Computed values

Calculations on SbBPAs in R3m with DFT (LDA) yield a formation energy from the elements of -0.01 eV atom⁻¹.
Calculations on ordered Ga0.5Al0.5N in R-3m with DFT-PBE yield a theoretical density of 5.696 g/cm³, a mean NN distance of 2.071 Å, an a of 2.951 Å, a lattice constant c of 14.46 Å and an average distance from the Ga site to its 6 nearest neighbors of 2.120 Å.
With DFT-PBEsol, we obtain for KInTe2 in I4/mcm (on the lattice of TlInTe2) (remark: without LO-TO splitting) a highest optical phonon frequency at Γ of 190 1/cm.
Calculations on Cd2MnSeTe2 in Imm2 (-3% biaxial strain in the (001) plane, other dimensions held) with DFT-r2SCAN yield a net magnetic moment μ of 0.83 μB per atom.
Calculations on NbTi3O8 in Pmm2 (+2.4% biaxial strain in the (010) plane) with DFT-PBE yield a V/N of 18.2 Å^3/atom.
With RPBE, we obtain for ZrVSiGe in Pm a formation energy from the elements of -0.44 eV atom⁻¹.
With DFT-PBE, we obtain for H2ZrMoO6 in R-3 a theoretical density of 5.122 g/cm³, a mean NN distance of 1.572 Å, an a of 4.693 Å, a lattice constant c of 14.54 Å and an average distance from the Zr site to its 6 nearest neighbors of 2.119 Å.
Calculations on Hf2VWMn4 in R-3m with PET-OMat-S (machine-learned potential) yield a C44 of 101.4 GPa, a Poisson's ratio (Hill) of 0.326, an aggregate compressional wave velocity V_P of 4.949 km s⁻¹, a transverse wave speed c_T in a polycrystalline solid of 2.516 km s⁻¹ and a Debye temperature from elastic constants of 347.6 K.
With DFT-PBEsol, we obtain for MgLaHg2 in Fm-3m a density of states within about 0.2 eV of the Fermi energy of 0.500 states/eV per atom and a mean Fermi velocity ⟨v_F⟩ of 7.115 10⁵ m/s.
With DFT-r2SCAN, we obtain for sodium lanthanum oxide (NaLaO2) in R-3m a V/N of 16.0 Å^3/atom.
As measured, FeTe2 (Pnnm) has a volume of 21.44 Å³/atom (diffraction). With DFT-PBEsol, we obtain for marcasite FeTe2 in Pnnm a V/N of 20.4 Å^3/atom.
Calculations on Lu2HgS4 in Fd-3m with DFT-PBE yield a V/N of 24.7 Å^3/atom.
As measured, Fe3Pt (Pm-3m) has a volume of 14.49 Å³/atom (diffraction). Calculations on L12 Fe3Pt in Pm-3m with DFT-PBEsol yield a V/N of 12.4 Å^3/atom.
With PBE+D3(BJ), we obtain for VPtTe4 in P2/m (+3% biaxial strain in the (100) plane) a maximum first-shell bond length around tellurium of 2.748 Å and an ε_zz (z normal to the (100) plane) of -3.384 %.
With SCAN, we obtain for Li4TeSeO8 in Amm2 (+3% biaxial strain in the (001) plane, other dimensions held) a calculated bandgap energy of 2.96 eV.
Calculations on GaBNP in P-6m2 (+1% biaxial strain in the (0001) plane, other dimensions held) with DFT (LDA) (remark: without LO-TO splitting) yield a highest optical phonon frequency at Γ of 951 1/cm.